According to r2SCAN+rVV10, CuIn3As2Se2 [P-4m2, #115] has a cell volume per atom of 26.2 Å³ per atom. According to r2SCAN, Hf24Mo8C32N [Cm] (no spin) has a crystal density of 11.70 g/cm³, a crystal binding energy relative to isolated atoms of 7.63 eV per atom and a DOS at the Fermi level of 0.174 per eV per atom. At the r2SCAN level, pyrochlore Lu2Mn2O7 shows a cell volume per atom of 10.7 Å³ per atom. According to RPBE, the (10-10) face of CaCu2Zn3 [P6/mmm, #191] (remark: relaxed again to a volume 10% larger than its try's) has a RPBE adsorption energy of H of -0.32 eV, an adsorption energy of OH calculated with the RPBE functional of -1.58 eV and a ΔE_H* − ΔE_OH* from RPBE of 1.25 eV. According to r2SCAN, La4ZrN4 [C2/m, #12] has a crystal density of 6.91 g/cm³, a decomposition energy ΔEd (compound minus competing phases) of 57 meV/atom, a crystal binding energy relative to isolated atoms of 5.93 eV per atom and a DOS at the Fermi level of 0.35 per eV per atom. At the r2SCAN+rVV10 level, the (110) face of Li2Pb2S3 [C2/m, #12] shows a γ_surf of 0.47 J/m². According to r2SCAN+rVV10, a neutral tellurium vacancy (VTe) in Ag2HgSiTe2Se2 [C2, #5] (Te-rich chemical potentials) has a formation energy E_f of 1.51 eV. At the r2SCAN level, Ni3Ir2 [I4/mmm, #139] shows a crystal density of 15.36 g/cm³, a decomposition energy ΔEd (compound minus competing phases) of 84 meV/atom, a crystal binding energy relative to isolated atoms of 5.57 eV per atom and a DOS at the Fermi level of 1.22 per eV per atom. According to r2SCAN, the (11-23) face of Zr3N [R-3c, #167] has a workfunction of 3.74 eV. According to r2SCAN+rVV10, La5Ge4 [Pnma] has a magnetization M of 0.10 μB/atom. At the the study of a defect (r2SCAN, against HSE06's band edges) level, a molybdenum-for-silicon substitution (MoSi) in cubic perovskite strontium metasilicate shows an E_f(defect) at EF = (EV + EC)/2 for the most favorable chemical potentials of -0.26 eV. According to r2SCAN, Be15Sn16CP32 [P-4] has a magnetization M of 0.00 μB/atom. According to r2SCAN, the (110) face of NbGaGe [Fdd2, #43] (remark: on (110), next to Ge and Nb) has a DFT-r2SCAN energy of side-by-side H2 dissociation products of -0.60 eV. At the r2SCAN level, the (30-1) surface of InAl31Sb16P16 [C2] shows a γ_surf of 0.79 J/m². At the r2SCAN level, TlSmS2 [R-3m, #166] shows a cell volume per atom of 27.4 Å³ per atom. According to r2SCAN+rVV10, the (001) surface of Ni3B [Pnma] (no spin) has a workfunction of 5.14 eV. At the r2SCAN level, Bi7O5F11 [C2, #5] shows a crystal density of 8.49 g/cm³, a decomposition energy ΔEd (compound minus competing phases) of -13 meV/atom and a crystal binding energy relative to isolated atoms of 3.93 eV per atom. At the r2SCAN level, Si2Se [Cmcm] shows a crystal density of 3.17 g/cm³, a decomposition energy ΔEd (compound minus competing phases) of 58 meV/atom and a crystal binding energy relative to isolated atoms of 4.16 eV per atom. According to r2SCAN+U+rVV10, the (10-1) face of Cr2O(PO4) [C2/c, #15] has a valence band maximum below the vacuum level of 5.01 eV. At the HSE06 level, NaErTi2O6 [Pmn21, #31] (remark: 4f levels left out) shows a computed direct band gap of 4.16 eV. According to HSE06, Zr7O11N2 [P1] has a computed band gap Eg of 4.60 eV. In the lab, SnO2 (P42/mnm) shows a volume of 11.97 Å³/atom (diffraction). According to r2SCAN+rVV10, alpha-PbO2-type SnO2 [Pbcn] has a cell volume per atom of 11.8 Å³ per atom. At the vdW-DF-cx level, Sb4(TeO4)(PO4)3 [Cm, #8] (remark: the magnetic order is undecided) shows a maximum local magnetic moment of 0.28 Bohr magnetons, a magnetisation μ0M of 0.03 T and a FM stabilisation energy against the most favourable competing order of 0.0 meV per magnetic atom. Measurements on CaCl2 (Pnnm) find a volume of 28.09 Å³/atom (diffraction). At the r2SCAN level, orthorhombic CaCl2 [Pnnm] shows a cell volume per atom of 28.1 Å³ per atom.